First-principles data

When Na3MnH6 [R-3] (-1.2% biaxial strain in the (11-20) plane) is calculated with PBEsol+SOC, the net magnetization is 0.20 Bohr magnetons per atom.

We ran AM05 on MnTlF6 [No. 148] and found that its net magnetization is 0.50 Bohr magnetons per atom.

We ran PBEsol+SOC on CoSrS2O8 [No. 12] and found that its net magnetization is 0.25 Bohr magnetons per atom.

We ran r²SCAN on VZr2HfN4 [No. 10] and found that its net magnetization is 0.22 Bohr magnetons per atom.

When MnZr3O [No. 221] (uniaxial [110] strain of -3%) is calculated with PBEsol+U, the net magnetization is 0.73 Bohr magnetons per atom.

When SnGaMn [No. 107] ((001) plane strained biaxially by +1.5%) is calculated with HISS, the net magnetization is 0.00 Bohr magnetons per atom.

We ran HISS on InCoSc2 [No. 123] and found that its net magnetization is 0.30 Bohr magnetons per atom.

We ran AM05 on Cd2RuTi3 [No. 123] and found that its net magnetization is 0.00 Bohr magnetons per atom.

When NiCo2YB [No. 123] (using the YRh2NiB cell parameters) is calculated with HISS, the net magnetization is 0.76 Bohr magnetons per atom.

When Ni3Au2 [No. 139] (at 3 gigapascals) is calculated with rVV10, the net magnetization is 0.23 Bohr magnetons per atom.

We ran PBEsol+SOC on RuLaSr2O6 [No. 148] (remark: not the ground state) and found that its net magnetization is 0.30 Bohr magnetons per atom.

When AgNi5 [No. 123] is calculated with LDA, the net magnetization is 0.45 Bohr magnetons per atom.

When A15 AlV3 (uniaxial [110] strain of +1.5%) is calculated with LDA, the net magnetization is 0.00 Bohr magnetons per atom.

When AlCo7 [No. 225] (uniaxial [001] strain of +1.5%) is calculated with PBEsol+SOC, the net magnetization is 1.26 Bohr magnetons per atom.

When Ni2Pt7 [No. 162] (at 5 gigapascals) is calculated with r²SCAN, the net magnetization is 0.44 Bohr magnetons per atom.

We ran rev-vdW-DF2 on TiMnTe4 [P-3m1] (at 0.5 GPa) and found that its net magnetization is 0.45 Bohr magnetons per atom.

When Sn2GaMn6Si3 [No. 65] is calculated with TM, the net magnetization is 0.82 Bohr magnetons per atom.

We ran r²SCAN on FeTe [No. 194] and found that its net magnetization is 1.41 Bohr magnetons per atom.

When paramontroseite VO2 [Pnma] (+2.4% biaxial strain in the (010) plane) is calculated with HSE12s, the net magnetization is 0.33 Bohr magnetons per atom.

We ran r2SCAN+rVV10 on Fe4NbSc [No. 216] and found that its net magnetization is 1.18 Bohr magnetons per atom. When Sc0.5Nb0.5Fe2 (alloy, P63/mmc) is measured, the saturation moment per atom is 0.1433 μB (4 K, magnetometry).

When HfFe2CaO6 [No. 146] is calculated with r²SCAN (remark: not the ground state), the net magnetization is 1.00 Bohr magnetons per atom.

When Co4Si [No. 87] ([001] axis strained by -1.5%, remaining dimensions unchanged) is calculated with r²SCAN, the net magnetization is 1.26 Bohr magnetons per atom.

We ran OFR2 on Co2Si [Fm-3m] (+1% biaxial strain in the (001) plane) (remark: doubtful) and found that its net magnetization is 0.14 Bohr magnetons per atom.

When VZr2N3 [No. 12] is calculated with LDA, the net magnetization is 0.20 Bohr magnetons per atom.